## Co2 Pd1 Y4 in C2/m
HISS results
calculated band gap E_g: 0.00 eV

## Hg2 I4 Rb2 Sn1 in I4/mmm, (1 0 1)-oriented surface, 6.3 Å film
DFT-HSE06 results
calculated band gap E_g: 1.54 eV

## Al3 Cu4 W1 in P4/mmm
r2SCAN+SOC results
calculated band gap E_g: 0.00 eV

## Hf1 Pt1 S6 Sn1 in Cm
rev-vdW-DF2 results
calculated band gap E_g: 1.10 eV

## Co4InO8 in F-43m, (001) surface, 4.1 Å film
LDA+U results
calculated band gap E_g: 0.00 eV

## Cd1 Ga9 La3 Zn2 in F222
DFT-r2SCAN results
calculated band gap E_g: 0.00 eV

## Ni2 Sc2 Zn1 in Immm, (0 1 0)-oriented surface, 10.2 Å film
DFT-PBEsol results
calculated band gap E_g: 0.00 eV

## Ag1 Al1 Te2 in Pmn2₁, (1 0 0)-oriented surface, 8.8 Å film
DFT-HSE06 results
calculated band gap E_g: 2.21 eV
expt.: bulk Ag1 Al1 Te2 (chalcopyrite, I-42d): band gap 2.35 eV

## Al1 Ir1 Mg1 Rh1 in F-43m, (1 1 0)-oriented surface, 6.4 Å film
DFT-HSE06 results
calculated band gap E_g: 0.00 eV

## Au3 V1 in P6₃/mmc, (10-10)-oriented surface, 9.9 Å film
DFT (LDA) results
remark: not the ground state
calculated band gap E_g: 0.00 eV

## Li4Sc3InTe8 in C2/m
DFT-HSE06 results
calculated band gap E_g: 0.53 eV

## Ni1 Ru1 Sb2 Ti2 in I-42d, (1 1 0)-oriented surface, 4.2 Å film
DFT-HSE06 results
calculated band gap E_g: 0.71 eV

## Li2PtBr6 in P-31m, sheet, 1 layer
mBEEF results
calculated band gap E_g: 2.54 eV

## RbHgSbSe3 in P21/c, (001) surface, 8.4 Å film
DFT-HSE06 results
calculated band gap E_g: 2.30 eV
expt.: bulk RbHgSbSe3 (P21/c): band gap 1.7 eV (powder, diffuse reflectance)

## FeRhCo2 in I-4m2
DFT-HSE06 results
calculated band gap E_g: 0.00 eV

## B1 La1 N1 Pt1 in P4/nmm
DFT-HSE06 results
calculated band gap E_g: 0.00 eV
expt.: band gap 0 eV (a metal, no gap)

## LaTl5S4 in C2/m
r2SCAN+rVV10+SOC results
calculated band gap E_g: 0.94 eV

## Ni3 Sc2 Si1 in P6₃/mmc, (10-10)-oriented surface, 4.3 Å film
HSE12 results
calculated band gap E_g: 0.00 eV

## Al4 Cd1 S1 Sb4 in R3m
DFT-HSE06 results
calculated band gap E_g: 1.34 eV

## Al2 Co1 Fe1 Mn2 in P4mm
PBEsol+DMFT results
calculated band gap E_g: 0.00 eV

## Si1 Sn1 Te3 in P-31m, free-standing 2D crystal, 1 layer
DFT-HSE06 results
remark: doubtful
calculated band gap E_g: 0.21 eV

## V3B4 in Immm, (010) surface, 4.5 Å film
DFT-r2SCAN results
calculated band gap E_g: 0.00 eV

## Fr2 Te3 Zn2 in C2/m, (0 1 0)-oriented surface, 11.2 Å film
DFT-PBEsol results
remark: doubtful: the cell's symmetry or starting geometry may have kept it from a lower structure
calculated band gap E_g: 1.46 eV

## Ag2 Cu3 Pt1 in Pmmm, (1 1 0)-oriented surface, 8.8 Å film
DFT-HSE06 results
calculated band gap E_g: 0.00 eV